PBEsol predicts that Ag₃Se₂ (P4̄2₁m, No. 113) (lattice fixed to that of Cu₃Se₂) has a DOS within ~0.2 eV of E_F of 0.685 states/eV per atom.
LDA gives Ag₃Zn (P6₃/mmc, No. 194) a calculated band gap of 0.00 eV.
LDA predicts that TiVC₂ (P4/mmm, No. 123) has a lowest zone-centre optic mode frequency (negative when imaginary) of 297.4 1/cm.
PBEsol predicts that Sn3Sb2 (Pn-3m) has a theoretical density of 5.669 g/cm3, a mean nearest-neighbour (NN) spacing of 3.055 Å, a lattice parameter a of 7.056 Å and a mean distance d_avg of the 4 nearest atoms from the Sn site of 3.055 Å.
PBE+D3(BJ) predicts that MoW₂NbSe₈ (Imm2, No. 44) (P = 1.5 GPa) (remark: doubtful) has a DOS within ~0.4 eV of E_F of 0.278 states/eV per atom.
LDA gives Cu₅Ag₂Co (P3m1, No. 156) (uniaxial strain ε = -2.25% along [11̄00]) a magnetization M of 0.21 μB per atom.
PBEsol predicts that W₂TiB₆ (R3̄m, No. 166) has an enthalpy of formation of -0.52 eV atom⁻¹.
PBEsol gives h-RuZrP (P6̄2m, No. 189) a DOS within ~0.2 eV of E_F of 0.627 states/eV per atom.
PBE predicts that WHfO₄ (Pc, No. 7) has an enthalpy of formation of -2.54 eV atom⁻¹.
LDA gives CdI₂ (R3̄m, No. 166) an atomic volume of 33.7 Å³ per atom. As measured, CdI2 (P3m1) has a volume of 35.47 Å³/atom (diffraction).
PBE predicts that RhIr₃Mn₄Si₄ (Pm, No. 6) (uniaxial strain ε = -0.8% along [010]) has a DOS within ~0.4 eV of E_F of 0.514 states/eV per atom, a spin polarization near the Fermi level of -16.81 %, a largest on-site spin moment of 3.385 μ_B, a strain-induced change in total energy of 0.479 meV per atom and a stress along the uniaxial loading direction (positive for tension) of -1.392 GPa.
BLYP predicts that L12 AuCu3 (Pm-3m) (-1.6% biaxial strain in the (001) plane) has an atomic volume of 14.2 Å³ per atom. As measured, unstrained AuCu3 (Pm-3m) has a volume of 13.08 Å³/atom (diffraction).
PBEsol gives InGaO3 (R32) (-0.5% biaxial strain in the (0001) plane) a strain perpendicular to the (0001) plane of 0.476 %.
PBEsol predicts that a sheet of Al4TeSe2S (+4% uniaxial strain in its plane, at right angles to a shortest lattice vector) has a lowest zone-centre optic mode frequency (negative when imaginary) of 55.57 1/cm.
r²SCAN predicts that a freestanding sheet of Sb₂Te₃ has an average electron effective mass of 0.11 m0.
PBEsol gives Al₂RhIr (P4/mmm, No. 123) a DOS within ~0.2 eV of E_F of 0.297 states/eV per atom, a mean magnitude of the group velocity on the Fermi surface of 4.528 10⁵ m/s, an orientationally averaged unscreened plasma frequency of 4.625 eV, an ω_p (basal plane) of 4.623 eV, a Drude plasma energy ħω_p along the c axis of 4.627 eV and a bulk resistivity × MFP, directional mean of 17.59 10⁻¹⁶ Ω m².